Simulation summary

| Compound | Space group | System | Theory | Remark | Result | experiment |
|---|---|---|---|---|---|---|
| SnGeBi₄S₈ | - | free-standing 2D crystal | r2SCAN | doubtful: the k-points may have missed a band edge, or a crossing of bands | ionization energy 6.28 eV | - |
| KMgSb | P4/nmm | - | LDA | doubtful | hole mass (harmonic mean over directions) 0.502 m_e | - |
| trigonal Te | - | - | PBE | - | lattice constant a 4.518 Å; lattice constant c 5.957 Å; density 6.035 g/cm³; mean distance to the nearest neighbour 2.889 Å; shortest distance from Te to its first shell of neighbours 2.889 Å; longest distance from Te to its first shell of neighbours 2.889 Å | a = 4.456, c = 5.928 Å (293 K, selected value from a critical compilation), density 6237 kg/m³ (γ-Se type) |
| BeLa₃PS₄ | #215 | ε_biax = -1% in the (001) plane | PBEsol | - | density 4.372 g/cm³; mean distance to the nearest neighbour 2.439 Å; shortest distance from S to its first shell of neighbours 2.078 Å; longest distance from S to its first shell of neighbours 2.078 Å; strain normal to the (001) plane 1.145 % | - |